{"formula": "double perovskite lanthanum magnesium titanate", "xc": "HSE06+D3", "calculated direct gap E_g^dir [eV]": 5.05}
{"formula": "monoclinic manganese thiophosphate (MnPS3)", "sg": "C2/m", "xc": "r2SCAN0", "calculated direct gap E_g^dir [eV]": 4.29, "expt.": "band gap = 3.0 eV"}
{"formula": "skutterudite iridium triantimonide", "xc": "HSEsol", "calculated direct gap E_g^dir [eV]": 0.82}
{"formula": "orthorhombic iron(II) metasilicate (FeSiO3)", "sg": "Pbca", "xc": "HSE06", "calculated direct gap E_g^dir [eV]": 3.28}
{"formula": "monoclinic CsBiGeS4", "sg": "P21/c", "case": "on the r2SCAN+rVV10 structure", "xc": "PBEsol-1/2", "calculated direct gap E_g^dir [eV]": 2.95}
{"formula": "orthorhombic zinc monoantimonide", "sg": "Pbca", "case": "on the r2SCAN structure", "xc": "G₀W₀@r2SCAN", "calculated direct gap E_g^dir [eV]": 0.88}
{"formula": "demicheleite-(I) (bismuth thioiodide)", "case": "on the r2SCAN+rVV10 structure", "xc": "G₀W₀@r2SCAN", "calculated direct gap E_g^dir [eV]": 2.70, "expt.": "smallest direct gap = 1.63 eV (room-temperature photoluminescence peak)"}
{"formula": "B1 lithium chloride", "xc": "revPBE+D3", "calculated direct gap E_g^dir [eV]": 6.96, "expt.": "band gap = 9.5 eV (rock-salt, approximate)"}
{"formula": "tetragonal CsInCl3", "sg": "I4/m", "case": "on the r2SCAN+rVV10 structure", "xc": "G₀W₀@r2SCAN", "calculated direct gap E_g^dir [eV]": 3.69, "expt.": "optical gap = 2.9 eV (charge-ordered distorted double perovskite, 300 K, optical absorbance in diamond anvil cell)"}
{"formula": "orthorhombic Cs2HgSe2", "sg": "Pbam", "xc": "r2SCAN", "calculated direct gap E_g^dir [eV]": 2.29, "expt.": "band gap = 2.9 eV (powder, diffuse reflectance)"}
{"formula": "α-bismuth orthotantalate", "xc": "HSE06, corrected for spin-orbit coupling", "calculated direct gap E_g^dir [eV]": 4.26, "expt.": "BiTaO4 (P-1): band gap = 2.77 eV (powder, UV-visible diffuse reflectance)"}
{"formula": "α-iron tetraphosphide", "xc": "rVV10", "calculated direct gap E_g^dir [eV]": 0.89, "expt.": "band gap = 0.32 eV (monoclinic, 300 K, thermal gap, twice the resistivity activation energy, resistivity vs temperature)"}
{"formula": "orthoferrite TbFeO3", "xc": "B3LYP", "remark": "4f levels left out", "calculated direct gap E_g^dir [eV]": 3.53}
{"formula": "rock-salt BaS", "sg": "Fm-3m", "case": "on the r2SCAN+rVV10 structure", "xc": "CAM-B3LYP", "calculated direct gap E_g^dir [eV]": 6.12, "expt.": "smallest direct gap = 3.94 eV (NaCl type, single crystal, 2 K, direct gap at X point)"}
{"formula": "defect stannite HgIn2Te4", "case": "on the r2SCAN+rVV10 structure", "xc": "B3LYP", "calculated direct gap E_g^dir [eV]": 1.45, "expt.": "band gap = 0.9 eV (defect stannite, single crystal, 300 K, direct, E perpendicular to c, electroreflectance)"}
{"formula": "xenotime erbium(III) phosphate", "xc": "optB86b-vdW", "remark": "4f levels left out", "calculated direct gap E_g^dir [eV]": 6.07}
{"formula": "bismuthinite (Bi2S3)", "sg": "Pnma", "xc": "SCAN", "calculated direct gap E_g^dir [eV]": 1.58, "expt.": "Bi2S3 (Pnma): smallest direct gap = 1.7 eV (electrodeposited film)"}
{"formula": "orthorhombic CsGeB3O7", "sg": "Pna21", "case": "on the r2SCAN structure", "xc": "GLLB-SC", "calculated direct gap E_g^dir [eV]": 8.35, "expt.": "band gap = 5.76 eV"}
{"formula": "K3Cu3Th2S7", "sg": "Cmcm", "xc": "PBE0", "calculated direct gap E_g^dir [eV]": 3.14, "expt.": "optical gap = 2.49 eV (at an unstated temperature, by optical spectroscopy)"}
{"formula": "cubic perovskite rubidium calcium trifluoride", "xc": "B3LYP", "calculated direct gap E_g^dir [eV]": 8.85, "expt.": "band gap = 10.9 eV"}
{"formula": "monoclinic boron trisulfide", "xc": "HSE06", "calculated direct gap E_g^dir [eV]": 3.51}
{"formula": "hedenbergite (CaFeSi2O6)", "xc": "B3LYP", "calculated direct gap E_g^dir [eV]": 3.84}
{"formula": "orthorhombic K2Hg3Sn2S8", "sg": "Aea2", "xc": "B3LYP", "calculated direct gap E_g^dir [eV]": 3.02}
{"formula": "monoclinic iodine(I) chloride (ICl)", "sg": "P21/c", "xc": "PBE0", "remark": "it relaxed far from the starting structure", "calculated direct gap E_g^dir [eV]": 3.90}
{"formula": "dwornikite (NiSO4·H2O)", "xc": "r2SCAN0", "calculated direct gap E_g^dir [eV]": 7.62}
{"formula": "marcasite iron ditelluride", "case": "on the r2SCAN structure", "xc": "HSE06", "calculated direct gap E_g^dir [eV]": 1.47}
{"formula": "tetragonal K3NaSn3Se8", "sg": "P4/nbm", "case": "on the r2SCAN+rVV10 structure", "xc": "r2SCAN0", "calculated direct gap E_g^dir [eV]": 3.29}
{"formula": "Ba3Ho2P4S16", "sg": "Pbcn", "case": "on the r2SCAN structure", "xc": "LC-ωPBE", "remark": "4f levels left out", "calculated direct gap E_g^dir [eV]": 8.54}
{"formula": "double perovskite Cs2NaFeCl6", "sg": "Fm-3m", "xc": "r2SCAN0", "calculated direct gap E_g^dir [eV]": 4.38, "expt.": "optical gap = 2.1 eV (roughly, at room temperature, by optical absorption and photoluminescence, on a single crystal)"}
{"formula": "cubic caesium tin chloride", "sg": "Pm-3m", "case": "on the r2SCAN+rVV10 structure", "xc": "r2SCAN0", "calculated direct gap E_g^dir [eV]": 1.75, "expt.": "band gap = 2.83 eV (cubic perovskite, powder, 300 K, UV-visible diffuse reflectance)"}
{"formula": "orthorhombic Bi2I4O13", "sg": "P212121", "case": "on the r2SCAN structure", "xc": "HISS", "calculated direct gap E_g^dir [eV]": 5.08}
{"formula": "tetragonal InPS4", "sg": "I-4", "xc": "r2SCAN0", "calculated direct gap E_g^dir [eV]": 4.68, "expt.": "band gap = 3.44 eV"}